Calculated properties

Formula & Space group & System & Functional & Remark & Result & experiment \\
\hline
(0001) surface of β-Si$_3$N$_4$ with NH$_2$ and NH coverages of 6.0 and 6.0 nm⁻² & - & Cl atom (in ClH3NSi; bonded to Si) of the adsorbed product of the step N-SiHCl2* + NH3 → N-SiHCl(NH2)* + HCl (earlier: SiHCl3 binds at N-H and loses Cl as HCl), coverage 0.67 per nm² & PBEsol ΔSCF on r2SCAN+rVV10 geometries & its lab check passed, but had no case like this; the product may have lower forms & core-level Cl 2p3/2 binding energy (from the vacuum level of the adsorbate-free surface, calibrated to one measured line) 203.99 eV & - \\
(O$_2$)_i in a-InGaZnO$_4$ (3 K/ps quench) & - & - & DD-PBE0 & a learned potential made the glass; not checked against measurements, and a related check on crystals missed & standard deviation over sites beside voids of the transition level (0/-2) 0.20 eV; standard deviation over sites beside voids of the transition level (0/-1) 0.25 eV; standard deviation over sites beside voids of the transition level (-1/-2) 0.23 eV & - \\
amorphous In-Zn mixed oxide with a molar In-to-Zn ratio of 1:3 & - & O atom (neighbours Zn at 2.04 Å (which has 4 O), In at 2.15 Å (5 O), In at 2.18 Å (5 O), In at 2.26 Å (6 O)), defect-free, quenched sample 4, 1 eV broadening, energy scale calibrated to ZnO's measured peak & r2SCAN with a full core hole & such values missed their lab check; a learned potential made the glass & onset of the O K-edge absorption (where the cross-section reaches 0.25 Mb) 532.01 eV; centroid of the O K-edge absorption (over 528 to 548 eV) 538.12 eV; peak energy of the O K-edge absorption (1st of 3 peaks) 533.6 eV; peak energy of the O K-edge absorption (2nd of 3 peaks) 537.3 eV; peak energy of the O K-edge absorption (3rd of 3 peaks) 546.9 eV & - \\
gaseous AlHF⁺ & - & singlet, cation of: fluorohydridoaluminium & ωB97X-D3(BJ) & - & zero-point energy 0.241 eV & - \\
Ni & Fm$\bar{3}$m & step kink (step edge ∥ [011]) on the (100) surface, unreconstructed, from the vicinal (11 -2 1) surface with kinks 7.3 Å apart and terraces 9.0 Å wide, mean over the Ni atoms with 10 neighbours within 2.94 Å & PBEsol & - & outward displacement from the bulk site (normal to the vicinal surface) 0.05 Å; mean change in its bond lengths from the bulk -0.3 %; centre of its occupied d states (relative to the Fermi level) -1.90 eV; atomic magnetic moment 0.68 μB & - \\
gas-phase reaction GaMe(NMe2)2 → Ga(NMe2)2 + Me & - & - & a collision-limit estimate on ωB97M(2)//PBE0-D3(BJ) & not checked against measurements & log10 of an upper bound on the high-pressure rate constant in s⁻¹ (200 °C) -18.1; log10 of an upper bound on the high-pressure rate constant in s⁻¹ (300 °C) -11.8; log10 of an upper bound on the high-pressure rate constant in s⁻¹ (400 °C) -7.3 & - \\
hcp Pb & P63/mmc & - & r2SCAN + Boltzmann transport & the phonons aren't converged; the lattice has imaginary phonons at 295 K in one or more functionals; the mean free path is too short for Boltzmann transport to be reliable & phonon-limited resistivity at 295 K (along a) 27.6 μΩ cm; phonon-limited resistivity at 295 K (along c) 24.9 μΩ cm; phonon-limited resistivity at 295 K (averaged over directions) 26.6 μΩ cm & - \\
vacuum-separated Hf$_{0.5}$Zr$_{0.5}$O$_2$ (010) slab containing 5 cation planes and constructed from the non-centrosymmetric orthorhombic structure (space group Pca2_1) & - & polar axis c, Hf and Zr in alternate planes, bare & r2SCAN on r2SCAN+rVV10 geometries & not checked against measurements & surface energy (mean of both faces) 2.06 J/m2; energy relative to the bulk monoclinic (P21/c) phase 737.3 meV per cation; energy of the crystal that it was cut from relative to the bulk monoclinic (P21/c) phase 54.6 meV per cation; magnitude of the difference between its faces' vacuum levels 0.32 eV & - \\
monoclinic HfO$_2$ & P2$_1$/c & $\mathrm{Zr_{Hf}}$, charge -1, spin 1/2, about C1 symmetry, nucleus: Zr with 7 O at 2.11 to 2.30 Å, part of the defect and with the most spin & PBEsol on HSE06 geometries & not checked against measurements & quadrupole coupling eQVzz/h of ⁹¹Zr -21.3 MHz & - \\
tBuCOOH adsorbed on TiN(111), with a full layer of O in the places of the next N & - & coverage 1.08 per nm², reacted: split into C5H9O2 (on Ti) and H (on O), 1 O-H bond opened & r2SCAN+rVV10 & not checked against measurements; an idealized termination; other products may be lower & reactive adsorption energy from the gas (negative if exothermic) -1.41 eV & - \\
atomic F adsorbed on α-quartz SiO2(10-10) with 7.6 vicinal silanols per nm² & - & coverage 0.76 per nm² & HSE06-D3//r2SCAN+rVV10 & the same calculation in r2SCAN+rVV10 missed its lab check & adsorption energy (negative if bound) -0.60 eV; adsorption energy (against half a free F2 molecule) 0.17 eV & - \\
reaction [Sn(OH)$_4$(H$_2$O)$_2$] + H$_4$SiO$_4$ ⇌ [Sn(H$_3$SiO$_4$)(OH)$_3$(H$_2$O)$_2$] + H$_2$O in aqueous solution & - & ligand, in any protonation state: silicate & LC-ωPBE-D3(BJ)/SMD//B3LYP-D4 with no outer waters & not checked against measurements, and ωB97M-V/SMD's mean absolute error on binding constants is 8.1 log units & log10 of the equilibrium constant at 25 °C 2.1 & - \\
isolated slab with 6 metal-atom layers built from bulk P21/c Hf$_{0.5}$Zr$_{0.5}$O$_2$ in the ($\bar{1}$11) orientation & - & Hf and Zr in alternate planes, bare, doped with 2 Gd for Hf and 1 O vacancy per 44 Å² cell, dopants in the second cation layer & LDA on r2SCAN+rVV10 geometries & the same calculation in r2SCAN+rVV10 missed its lab check; includes a move of the O vacancy to the surface & segregation energy from the film's middle (negative if favorable) -0.615 eV per Gd & - \\
gaseous Ta(OH)4 & - & - & ωB97M-V//PBE0-D3(BJ) & - & ground-state spin multiplicity 2 & - \\
an adlayer of EtCp on Ru(10-11) & - & 1.59 nm² cell & rev-vdW-DF2 & not checked against measurements & mean formation energy per adsorbate (0.6 per nm², against CH4(g) and H2(g)) 4.23 eV; mean formation energy per adsorbate (1.3 per nm², against CH4(g) and H2(g)) 4.36 eV; mean formation energy per adsorbate (1.9 per nm², against CH4(g) and H2(g)) 4.46 eV; mean formation energy per adsorbate (2.5 per nm², against CH4(g) and H2(g)) 4.49 eV; mean formation energy per adsorbate (3.2 per nm², against CH4(g) and H2(g)) 4.95 eV; mean formation energy per adsorbate (3.8 per nm², against CH4(g) and H2(g)) 5.26 eV & - \\
amorphous In-Ga-Zn oxide (In:Ga:Zn = 1:3:2) & - & O atom (bonded to 1 In, 1 Ga and 2 Zn at 1.82 to 2.32 Å), defect-free, quenched sample 4 & r2SCAN & such values missed their lab check; a learned potential made the glass; the sign means little, as η is near 1 & quadrupole coupling C_Q of ¹⁷O 3.09 MHz; field-gradient asymmetry η 0.93 & - \\
pristine MgO(100) & - & surface O atom (bonded to H and 5 Mg; donating an H bond to S; 0.1 Å above the adsorbate-free surface's top heavy atom) beside reacted H2S (split into SH (on Mg) and H (on O)), coverage 0.71 per nm² & HSE06 ΔSCF on r2SCAN+rVV10 geometries & its lab check passed, but had no case like this; other products may be lower & core-level O 1s binding energy (from the vacuum level of the adsorbate-free surface, calibrated to one measured line) 535.49 eV; core-level O 1s binding-energy shift (relative to the substrate's own line) 1.80 eV & - \\
Si & - & nearest-neighbor $\mathrm{C_{Si}}$–$\mathrm{H_{i}}$ pair, charge 0, spin 1/2, about C3v symmetry, nucleus: Si with 4 Si at 2.35 to 2.37 Å, 3.86 Å from the atom with the most spin, mean of 6 alike & PBEsol on HSE06 geometries & the isotropic part lacks core polarization & isotropic ²⁹Si hyperfine coupling a -6.52 MHz; axial ²⁹Si hyperfine coupling b (A∥ = a + 2b) -0.62 MHz & - \\
solid CoCl$_2$ & R-3m & etch reaction CoCl2(s) + 2 HI(g) → CoI2(g) + 2 HCl(g) & HSE06-D3(BJ)//r2SCAN+rVV10 & only r2SCAN+rVV10 has a lab check's verdict & overall reaction energy per atom removed 1.93 eV & - \\
an isolated pair of neutral Na and Bi atoms & - & lowest electronic state found, relative to the separate atoms & scalar-relativistic CCSD(T) & not checked against measurements; less sure, as one determinant describes the pair poorly & interaction energy (0.8 Å apart) 298.5 eV & - \\
bare Cu(111) & - & reaction [C5H7O2]* + Hf(OiPr)4 → OiPr* + [C5H7O2]Hf(OiPr)3* (Hf(OiPr)4 = tetraisopropoxohafnium) at a full inhibitor layer of acetylacetone (enol) (bound by Hacac → C5H7O2* + ½ H2; 2.7 per nm²), 1.48 nm² cell & r2SCAN+rVV10 & an unconfirmed saddle & Bader charge of the reacting Cu atom at the transition state 0.21 e; Bader charge of the reacting Hf atom at the transition state 2.70 e & - \\
4H-SiC & P63mc & B on Si's site next to F on C's site, 4H polytype, charge +2, Cs symmetry, local vibrational mode: the highest of 2, mostly of atoms other than the defect's B and F, in a phonon gap & r2SCAN & - & share of the mode's kinetic energy (on a C 1.64 Å from the defect's B) 0.22; share of the mode's kinetic energy (on a nearby C, the higher in share of 2 such) 0.22; share of the mode's kinetic energy (on a C 1.63 Å from the defect's B) 0.10; share of the mode's kinetic energy (on a nearby C, the lower in share of 2 such) 0.08; share of the mode's kinetic energy (on the defect's B) 0.03 & - \\
(Sc, Nb):ZrO$_2$, antipolar orthorhombic Pbca, Sc/(all cations) = 12.5%, Nb/(all cations) = 12.5% & - & stress-free, one quasi-random Zr24Sc4Nb4O64 cell & LDA & not checked against measurements & energy relative to the polar Pca21 phase -13.5 meV per formula unit & - \\
HfSiO4 & I41/amd & vacancy of Hf, charge -1, spin 1/2, about C1 symmetry, nucleus: Si with 4 O at 1.63 Å, 3.45 Å from the atom with the most spin & PBEsol on HSE06 geometries & this charge is never the stable one & net spin on the atom (in its Voronoi cell) 0.000 electrons & - \\
reaction of adsorbed MoO(NH$_2$)Cl$_4$ with adsorbed H to produce adsorbed MoO(NH$_2$)Cl$_3$ and HCl on the Mo/N-terminated (001) surface of β-Mo$_2$N & - & - & rev-vdW-DF2 & this method missed its lab check; a much lower path may exist; only an estimate, as no saddle converged & activation barrier from the separately adsorbed reactants 1.24 eV & - \\
clean W(110) surface & - & reaction [C2H5O]* + Hf(MeCp)2Me(OMe) → Me* + [C2H5O]Hf(MeCp)2(OMe) (Hf(MeCp)2Me(OMe) = methoxo(methyl)bis(methylcyclopentadienyl)hafnium) at a full inhibitor layer of ethanol (bound by EtOH → C2H5O* + ½ H2; 6.7 per nm²), less one molecule per cell,, 1.48 nm² cell, gas at 10 Pa & transition-state theory on r2SCAN+rVV10 & not checked against measurements; a higher saddle may lie on the way; an inhibitor lifts off the surface, over an unknown barrier; from a constrained structure, not a true saddle; includes a rearrangement of the surface; the reference layer relaxed to a lower form; the top may be a constrained point on the way into the layer; with estimated vibrations & log10 of the prefactor of the reaction from the adsorbed state in s⁻¹ (250 °C) 9.7; log10 of the rate constant of the reaction from the adsorbed state in s⁻¹ (250 °C) -15.4 & - \\
the reaction cyclo[CCH(O)CHCHCHCH2]* + O* → cyclo[CCH(O)CHCHCHCH]* + OH* on Rh(211) & - & - & harmonic transition-state theory on RPBE//rev-vdW-DF2 & - & log10 of the forward rate constant in s⁻¹ (200 °C, per site at unit coverages) -2.0; log10 of the forward rate constant in s⁻¹ (300 °C, per site at unit coverages) 0.6; log10 of the forward rate constant in s⁻¹ (400 °C, per site at unit coverages) 2.5; log10 of the backward rate constant in s⁻¹ (300 °C, per site at unit coverages) -3.2 & - \\
the aqueous cleavage of the Si-N bond of Si(OH)3-NHSi(OH)3 (a cluster model of silicon nitride) by H3PO4 & - & 3 further explicit waters, etchant at 1 mol/L, associative path & r2SCAN-D4/SMD//B3LYP-D4 & this method missed its lab check; ωB97M-V's Si-N barriers are far below those from measured etch rates & Gibbs energy barrier at 25 °C (largest rise from the reactants or any minimum reached first) 25.7 kJ/mol; log10 of the Eyring rate per bond in s⁻¹ (25 °C, 1 mol/L of etchant) 8.3 & - \\
IrSi (iridium silicide) & Pnma & (010) surface plane, axes: 5.6 × 3.3 × 6.3 Å & rev-vdW-DF2 & not checked against measurements & work function 5.09 eV & IrSi (Pnma): work function = 5.08 eV (photoemission in UHV) \\
AlTiN2 & I41/amd, No. 141 & silver diffusion by exchange with a vacancy, atomically ordered alloy, impurity substituting for nitrogen and paired with a vacant nitrogen site & optB86b-vdW on r2SCAN geometries & not checked against measurements & solute-vacancy binding energy (positive if they attract) 0.94 eV & - \\
gaseous HfBr⁺ & - & singlet, cation of: hafnium monobromide & ωB97X-D3(BJ) & - & zero-point energy 0.020 eV; harmonic wavenumber 323 cm-1 & - \\
otherwise clean Si(001)-2×1, with one Ge atom just under the site & - & reaction H* + H* → H2(g) (recombinative desorption) at the two atoms of one dimer (Si-H and Si-H), 2.36 nm² cell & r2SCAN+rVV10 & - & H-H distance at the transition state (a bond that the reaction forms) 0.98 Å; Si-H distance at the transition state (a bond that the reaction breaks, shorter of two) 1.67 Å; Si-H distance at the transition state (a bond that the reaction breaks, longer of two) 2.04 Å; lower bound on the transition state's imaginary frequency 890 cm-1 & - \\